ZrTi₂N₄ (space group Fd3̄m) by r²SCANh -> mean atomic volume 11.6 Å3/atom
As4S5 (space group P21/m) by HSE06+D3 -> mean atomic volume 23.7 Å3/atom [experiment: volume = 25.17 Å³/atom (diffraction)]
Cu₄Zn₃Al (space group Im3̄m) by r2SCAN -> mean atomic volume 12.5 Å3/atom
MoPo2 (space group P63/mmc) by r²SCAN+D4 -> mean atomic volume 28.2 Å3/atom
LaCrS₃ (space group Pnma) by r2SCAN -> mean atomic volume 20.6 Å3/atom
Cd₂Se₃S (space group P2₁) by r2SCAN -> mean atomic volume 23.9 Å3/atom
Li₂CaSn₂Te₄ (space group R3m) by r²SCANh -> mean atomic volume 29.5 Å3/atom
SnTaS2 (space group P63/mmc) by r2SCAN -> mean atomic volume 21.0 Å3/atom [experiment: volume = 20.49 Å³/atom (diffraction)]
LiAsSe₂ (space group Cc) by r²SCAN+rVV10 -> mean atomic volume 21.9 Å3/atom [experiment: volume = 21.74 Å³/atom (100 K, diffraction)]
NaCa2Lu2AsS4 (space group C2/m) by r2SCAN -> mean atomic volume 22.5 Å3/atom
HfGaSb (space group Fdd2) by r²SCAN+rVV10 -> mean atomic volume 19.8 Å3/atom
ScRu₂Ge (space group Fm3̄m) by r2SCAN -> mean atomic volume 14.6 Å3/atom
Ni₁₄BeGe₅ (space group P4/nmm) by r2SCAN -> mean atomic volume 10.9 Å3/atom
beryllium orthosilicate (Be₂SiO₄) (space group I4̄2d) by HSEsol -> mean atomic volume 8.0 Å3/atom [experiment: Be2SiO4 (R-3): volume = 8.75 Å³/atom (298 K, diffraction)]
ZnSb₂ (space group Pna2₁) by r²SCAN+rVV10 -> mean atomic volume 30.6 Å3/atom
HfTi₄N₅ (space group I4/mmm) by r2SCAN -> mean atomic volume 10.0 Å3/atom